Simulation summary

NiRhAl2 (space group #119); MACE-MPA-0 (machine-learned potential) (remark: without LO-TO splitting); highest zone-center phonon: 326 cm-1
Zr5Nb (space group #12); r²SCAN (remark: without LO-TO splitting); highest zone-center phonon: 176 cm-1
Li2O (lithia) (space group #136), under biaxial strain of +1% in the (001) plane; GGA-PBEsol (remark: without LO-TO splitting); highest zone-center phonon: 684 cm-1 [observed: unstrained Li2O (antifluorite, Fm-3m): highest zone-centre phonon = 520 cm⁻¹ (powder, Raman spectroscopy)]
Au4AgIn (space group #12), ε_[001] = +0.8%, uniaxial; PET-OMAD-S (machine-learned potential) (remark: without LO-TO splitting); highest zone-center phonon: 154 cm-1
ordered Mg0.75Hg0.25S (space group #65); SevenNet-l3i5 (machine-learned potential) (remark: without LO-TO splitting); highest zone-center phonon: 273 cm-1
PbFCl-type lanthanum fluoride selenide (space group #129); GGA-PBEsol (remark: without LO-TO splitting); highest zone-center phonon: 290 cm-1
SrGeNb2O8 (space group C2/m); CHGNet 0.3.0 (machine-learned potential) (remark: without LO-TO splitting); highest zone-center phonon: 864 cm-1
CoNiB2 (space group Amm2); GGA-PBEsol (remark: without LO-TO splitting); highest zone-center phonon: 756 cm-1
MgGa2Se3Te (space group #1), uniaxially strained by +1.5% along [010], zero transverse strain; GGA-PBEsol (remark: without LO-TO splitting); highest zone-center phonon: 270 cm-1
Mg2SiO4 (space group P-3m1), +1% biaxial strain in the (0001) plane; GGA-PBEsol (remark: without LO-TO splitting); highest zone-center phonon: 953 cm-1 [observed: unstrained Mg2SiO4 (Fd-3m): highest zone-centre phonon = 834 cm⁻¹ (Raman)]
Ge5HfN8 (space group #166); r²SCAN (remark: without LO-TO splitting); highest zone-center phonon: 857 cm-1
SrBi2O4 (space group #12), under biaxial strain of +1.5% in the (100) plane; r2SCAN+D3(BJ) (remark: without LO-TO splitting); highest zone-center phonon: 683 cm-1
cubic inverse perovskite Ca3GeO; HSE06 (remark: without LO-TO splitting); highest zone-center phonon: 335 cm-1
GaB3Sb2As2 (space group #8), ε_[010] = -2%, uniaxial; PET-OMAD-S (machine-learned potential) (remark: without LO-TO splitting); highest zone-center phonon: 629 cm-1
montroydite (mercury oxide) (space group #62), applied [100]–[001] shear of +3.38%; r2SCAN+D3(BJ) (remark: without LO-TO splitting); highest zone-center phonon: 593 cm-1
ordered In0.25Al0.75Sb (space group #160), fixed GaAl3Sb4 cell; PET-MAD-S 1.6 (machine-learned potential) (remark: without LO-TO splitting); highest zone-center phonon: 335 cm-1
ordered Hg0.5Zn0.5Te (space group #122); r²SCAN (remark: without LO-TO splitting); highest zone-center phonon: 178 cm-1
Cs2RbScF6 (space group #225), fixed Cs2RbAlF6 cell; GGA-PBEsol (remark: without LO-TO splitting); highest zone-center phonon: 561 cm-1
NbMoN (space group #31); GGA-PBEsol (remark: without LO-TO splitting); highest zone-center phonon: 620 cm-1
ε-Cu3Sn (space group #59), under biaxial strain of -3.6% in the (010) plane; GGA-PBEsol (remark: without LO-TO splitting); highest zone-center phonon: 252 cm-1
NbPtCuAl (space group #216); GGA-PBEsol (remark: without LO-TO splitting); highest zone-center phonon: 258 cm-1
AgCuF6 (space group #149), applied [11-20]–[1-100] shear of +1.2%; GGA-PBEsol (remark: without LO-TO splitting); highest zone-center phonon: 501 cm-1
GaAl3BAs5 (space group #160); PET-OMat-S (machine-learned potential) (remark: without LO-TO splitting); highest zone-center phonon: 619 cm-1
Ca2Cu2BiAs (space group #187); HSE06 (remark: without LO-TO splitting); highest zone-center phonon: 229 cm-1
Rb2SrMgBi2 (space group #115), fixed Cs2SrMgBi2 cell; AM05 (remark: without LO-TO splitting); highest zone-center phonon: 169 cm-1
CaTlSbBr2Cl4 (space group C2), -3% uniaxial strain along [001]; GGA-PBEsol (remark: without LO-TO splitting); highest zone-center phonon: 235 cm-1
TaPt (space group #129), under biaxial strain of +3% in the (100) plane; HSE06 (remark: without LO-TO splitting); highest zone-center phonon: 187 cm-1
KNbS2 (space group #187); GGA-PBEsol (remark: without LO-TO splitting); highest zone-center phonon: 413 cm-1
Hf2S3Te (space group P3m1); rev-vdW-DF2 (remark: without LO-TO splitting); highest zone-center phonon: 319 cm-1
chalcopyrite CuGaS2 (space group I-42d), -2% uniaxial strain along [110]; HSE06 (remark: without LO-TO splitting); highest zone-center phonon: 369 cm-1 [observed: unstrained CuGaS2 (chalcopyrite, I-42d): highest zone-centre phonon = 372 cm⁻¹ (Raman spectroscopy)]
ScMnNiPt (space group F-43m), on the lattice of ScMnRhPt; r²SCAN (remark: without LO-TO splitting); highest zone-center phonon: 244 cm-1
Sc3Sb2Se (space group #164); GGA-PBEsol (remark: without LO-TO splitting); highest zone-center phonon: 238 cm-1